Computed values

Task: estimate the DFT (LDA) result for LiAu₃Y₄ (P4/mmm) (biaxial ε∥ = +1.2%, (001) plane).
Answer: volume 22.5 Å³ per atom

Task: estimate the MACE-MPA-0 (machine-learned potential) result for InAgGeSe₄ (I4̄) ([001] axis strained uniaxially by +0.5%).
Answer: volume 27.7 Å³ per atom

Task: estimate the BEEF-vdW result for Cd3Pt4Al (I4/mmm).
Answer: volume 17.2 Å³ per atom

Task: estimate the rMS-RPBEl result for Ga₄NP₂Bi (R3m).
Answer: volume 20.9 Å³ per atom

Q: What does r²SCAN+SOC give for Lu₂S₂Te (Immm)?
A: The volume is 28.1 Å³ per atom.

Experiment gives AlCl3 (C2/m) at ambient pressure a volume of 22.09 Å³/atom (diffraction).
Q: What does rVV10 give for aluminum chloride (AlCl₃) (R3̄) (P = 3 GPa)?
A: The volume is 20.3 Å³ per atom.

As measured, InY2 (P63/mmc) has a volume of 28.26 Å³/atom (diffraction).
Task: estimate the GAM result for InY₂ (P6₃/mmc).
Answer: volume 29.2 Å³ per atom

Q: What does MS-PBEl give for Ga₂AuLa (R3̄m) (biaxial ε∥ = +3%, (0001) plane)?
A: The volume is 22.6 Å³ per atom.

Task: estimate the PET-OMat-S (machine-learned potential) result for AlInAg₂SeS₃ (P1).
Answer: volume 24.2 Å³ per atom

Q: What does DFT-HSE06 give for BiTl₂Ag₃O₆ (C2/m) (biaxial ε∥ = +1.6%, (100) plane)?
A: The volume is 17.1 Å³ per atom.

Q: What does DFT-PBEsol give for Ga₄Mn (Im3̄m) (biaxial ε∥ = +1%, (111) plane)?
A: The volume is 17.0 Å³ per atom.

Task: estimate the PET-MAD-S 1.6 (machine-learned potential) result for YAcNa₂S₄ (P2/m) (P = 6 GPa).
Answer: volume 22.2 Å³ per atom

Q: What does MS0 give for TaNi5Al4 (P4/mmm)?
A: The volume is 12.1 Å³ per atom.

Q: What does DFT-HSE06 give for Cu10SnGe (C2/m) (at 3 GPa)?
A: The volume is 12.7 Å³ per atom.

Task: estimate the DFT-HSE06 result for Ga3AlN4 (R3m).
Answer: volume 11.1 Å³ per atom

Q: What does DFT-HSE06 give for Ni₂TiMg (Fm3̄m)?
A: The volume is 13.3 Å³ per atom.